DFT results

crystal & space group & case & experiment & functional & remark & result \\
\hline
ZrTiPd & #123 & - & - & r2SCAN+D3(BJ)-ATM & - & theoretical band gap 0.0 eV \\
Zr$_6$PdTe$_2$ & #189 & - & - & PBEsol & - & lowest optical phonon at the zone centre (negative if imaginary) 98.88 cm⁻¹ \\
SrRh$_2$Sn$_2$ & #129 & (100) slab, 6.8 Å thick film & - & PBEsol & - & surface energy 1.1 J/m² \\
Zr$_6$O$_{11}$ & #25 & point defect Nb$_{\mathrm{Zr}}$ (site 3 of 6), 8.33% Nb-doped & - & HSE06 & - & theoretical widest gap near the Fermi level 2.802 eV; theoretical gap between filled and empty levels 1.247 eV; net spin moment of the cell 1 μB; largest spin moment on one atom 0.552 μB \\
YCuAl$_2$ & #12 & neutral point defect O$_{\mathrm{i}}$, cell size N$_{atoms}$ = 36 & - & r2SCAN+rVV10 & - & density of states within about 0.4 eV of the Fermi level 0.442 states/eV per atom \\
GeSi$_{13}$ & #1 & neutral point defect Ge$_{\mathrm{Si}}$ (site 4 of 7), cell size N$_{atoms}$ = 42 & - & HSE06 & - & theoretical widest gap near the Fermi level 1.131 eV; theoretical gap between filled and empty levels 1.131 eV \\
MnFe$_4$PtNi$_4$ & #99 & (110) slab, 5.4 Å thick film & - & r2SCAN & - & net magnetic moment 2.0 μB per atom \\
delafossite copper gallium oxide & #166 & point defect Mn$_{\mathrm{Cu}}$, 7.69% Mn-doped & undoped CuGaO2 (R-3m): band gap = 2.55 eV (powder, optical absorption) & M08-HX & doubtful & theoretical widest gap near the Fermi level 3.527 eV \\
MgAgCl$_3$ & #148 & (10$\bar{1}$1) slab, 10.7 Å thick film & - & HSEsol & - & theoretical smallest direct gap 4.574 eV \\
americium(III) chloride & #176 & - & - & GAM & doubtful & theoretical band gap 0.0 eV \\
Sc$_3$In$_2$Te$_6$ & #12 & (110) slab, 5.9 Å thick film & - & HSE06 & - & theoretical band gap 0.0 eV \\
ScPd$_6$Sn$_2$ & #189 & (10$\bar{1}$0) slab, 6.5 Å thick film & - & SCAN+rVV10 & - & work function 4.7 eV \\
Ga$_7$P$_6$As & #146 & point defect Cd$_{\mathrm{Ga}}$ (site 3 of 3), 1 in every 14 substituted & - & HSE06 & - & theoretical widest gap near the Fermi level 2.114 eV; theoretical gap between filled and empty levels 0.000 eV \\
Ba$_7$Sr$_4$Ca & #164 & - & - & HSE06 & - & theoretical band gap 0.0 eV \\
SrPtAu$_{11}$ & #2 & - & - & r2SCAN & - & lattice constant a 5.661 Å; lattice constant b 7.150 Å; lattice constant c 7.203 Å \\
ScHf$_2$Zr$_3$N$_6$ & #12 & (010) slab, 14.4 Å thick film & - & HISS & doubtful: it includes the strain energy of another functional's geometry & surface energy 3.2 J/m² \\
Y$_3$RhIn$_2$Al$_3$ & #189 & (10$\bar{1}$0) slab, 18.5 Å thick film & - & LDA & doubtful: it includes the strain energy of another functional's geometry & surface energy 1.4 J/m² \\
Co$_3$Si & - & (100) thin film, t ≈ 8 Å, outermost Co atoms replaced with Rh & - & HSE12s & - & net magnetic moment 0.7 μB per atom \\
Ir$_3$Si & #140 & point defect Bi$_{\mathrm{Si}}$, 1 in every 8 substituted & - & r2SCAN & - & density of states within about 0.4 eV of the Fermi level 0.527 states/eV per atom \\
thortveitite-type indium germanate & #12 & - & band gap = 4.43 eV & OFR2 & - & theoretical widest gap near the Fermi level 2.137 eV; theoretical gap between filled and empty levels 2.137 eV \\
chromia & #71 & (010) slab, 5.8 Å thick film & - & r2SCAN & not the ground state & largest spin moment on one atom 2.879 μB \\
pyrochlore Lu2Ge2O7 & Fd-3m & Sb substituting for Ge, 1 in 8 & - & HSE06 & - & substitution energy 3.5 eV \\
clinoenstatite-type magnesium metagermanate & - & point defect P$_{\mathrm{O}}$ (site 2 of 3), 1 in every 24 substituted & - & PBEsol & - & substitution energy 6.4 eV \\
AlVO4 & P2/c & neutral Li interstitial, 24-atom cell & - & r2SCAN & - & net spin moment of the cell 1 μB; largest spin moment on one atom 0.518 μB \\